Compound; Space group; observed; Functional; Result
InSb2S4Cl; C2/m; a = 19.877, b = 3.852, c = 11.484 Å (293 K, X-ray diffraction, on the paper's own axes); MS2; "lattice constant a 20.250 Å; cell length b 3.855 Å; cell parameter along the c axis 11.726 Å; lattice angle β 119.58 deg"
B2 ZnCu; -; bulk modulus 116.2 GPa (298 K, adiabatic); optB88-vdW; bulk modulus B 115 GPa
tetragonal V₅Si₃; -; a = 9.43 Å (W5Si3 type); r²SCAN+rVV10; "lattice constant a 9.335 Å; cell parameter along the c axis 4.687 Å"
B1 KBr; -; zone-centre LO phonon 163 cm⁻¹ (at 77 or 295 K); PBE0; "frequency of the highest optical mode at Γ with LO–TO splitting 157 cm-1; longitudinal-optical (LO) phonon frequency at the Brillouin zone center 157 cm-1"